DFT results

crystal & symmetry & case & measured & method & remark & result \\
\hline
Ba$_6$GaN$_5$ & #193 & - & - & r2SCAN+D3(BJ) & - & shear modulus (Hill average) 14.25 GPa; Young's modulus (Hill average) 39.49 GPa; elastic constant C11 89.19 GPa; elastic constant C12 53.12 GPa; elastic constant C13 31.36 GPa; elastic constant C33 109.2 GPa \\
WMo2S6 & Cm & +0.75% uniaxial strain along [010] & - & optB88-vdW & - & energy relative to the unstrained cell 0.646 meV/atom; uniaxial stress, positive in tension 1.488 GPa \\
ordered Ba$_{0.5}$Sr$_{0.5}$TiO$_3$ & #123 & +2% uniaxial strain along [110] & - & PBE & - & mean transverse strain -0.505 % \\
petedunnite (CaZnSi2O6) & C2/c & - & - & PBEsol & - & energy of formation -2.72 eV/atom \\
AgIn & #6 & +0.8% biaxial strain in the (001) plane & - & PBEsol & - & volume 20.1 Å³/atom \\
ordered Si$_{2.75}$Ge$_{0.25}$N$_4$ & #1 & - & - & GFN1-xTB (tight binding) & doubtful & mean electron mass 1.40 m_e \\
tricopper silicide & #225 & - & - & PBEsol & - & density of states within about 0.2 eV of the Fermi level 0.221 states/eV per atom; mean Fermi velocity 10.98 10⁵ m/s \\
Ga$_2$NAs & #156 & -0.5% biaxial strain in the (10-10) plane & - & SCAN & - & density of states within about 0.2 eV of the Fermi level 0.130 states/eV per atom \\
ordered CsPbBr$_{1.5}$I$_{1.5}$ & #65 & +1.5% biaxial strain in the (010) plane & - & SevenNet-0 (machine-learned potential) & - & energy relative to the unstrained cell 2.788 meV/atom; mean in-plane stress, positive in tension 0.605 GPa \\
W2Mo2SeTe7 & Pm & +4.5% shear strain between [010] and [001] & - & r2SCAN+rVV10 & - & density of states within about 0.4 eV of the Fermi level 0.250 states/eV per atom; energy relative to the unstrained cell 3.236 meV/atom; shear stress 0.845 GPa \\
lithium zinc thiophosphate & #82 & at 0.5 GPa & LiZnPS4 (I-4) at ambient pressure: volume 20.96 Å³/atom (diffraction) & PBE & - & volume 21.6 Å³/atom \\
Mo$_3$Co$_2$Ni & #65 & - & - & PET-OMat-S (machine-learned potential) & - & shear modulus (Hill average) 103.9 GPa; Young's modulus (Hill average) 272.6 GPa \\
ordered LiTa$_{0.5}$Nb$_{0.5}$O$_3$ & #25 & - & - & SCAN & doubtful & hole mass (harmonic mean over directions) 1.649 m_e \\
Rb$_2$NiTe$_2$ & #71 & - & - & PBE & - & lattice constant a 3.910 Å; lattice constant b 8.181 Å; lattice constant c 10.91 Å; density 4.614 g/cm³; mean distance to the nearest neighbour 3.014 Å; shortest distance from Rb to its first shell of neighbours 3.691 Å \\
ordered In$_{0.5}$Ga$_{0.5}$P$_{0.625}$As$_{0.375}$ & #1 & - & - & r2SCAN & - & calculated band gap 0.73 eV \\
hexagonal Ge2Sb2Te5 & P-3m1 & -0.8% biaxial strain in the (0001) plane & - & rVV10 & - & strain normal to the (0001) plane 0.799 % \\
β-quartz silica & - & - & SiO2 (P42/mnm): optical gap 8.75 eV (single crystal, 290 K, optical absorption threshold) & PBE+D3 & - & calculated smallest direct gap 5.757 eV \\
strontium hexaboride & #221 & -0.8% uniaxial strain along [110] & - & PET-OMAD-S (machine-learned potential) & - & lowest optical phonon at the zone centre (negative if imaginary) 204.0 cm⁻¹ \\
AgCrZrTe$_4$ & #10 & - & - & PBE & - & density 6.367 g/cm³; mean distance to the nearest neighbour 2.825 Å; lattice constant a 6.888 Å; lattice constant b 4.003 Å; lattice constant c 7.204 Å; β of the conventional cell 90.99 ° \\
Co & I4/mmm & - & - & LDA & doubtful: the cell is unstable against strain in DFT & elastic constant C11 204.2 GPa; elastic constant C12 342.6 GPa; elastic constant C13 222.9 GPa; elastic constant C33 342.6 GPa; elastic constant C44 157.9 GPa \\
Si5Ge3Sn2 & R3m & +1.5% biaxial strain in the (0001) plane, other dimensions held & - & PBE & - & mean distance to the nearest neighbour 2.468 Å; shortest distance from Sn to its first shell of neighbours 2.577 Å; longest distance from Sn to its first shell of neighbours 2.696 Å \\
BaSr2Ru3O9 & P4/mmm & - & - & PBEsol & - & density of states within about 0.4 eV of the Fermi level 0.627 states/eV per atom; spin polarisation near the Fermi level 0.54 %; largest spin moment on one atom 1.277 μB \\
NaLiSO & #156 & - & - & PBE & - & calculated smallest direct gap 0.303 eV \\
ordered In$_{0.75}$Ga$_{0.25}$Te & #97 & +1.5% biaxial strain in the (001) plane & - & LDA & - & volume 29.0 Å³/atom \\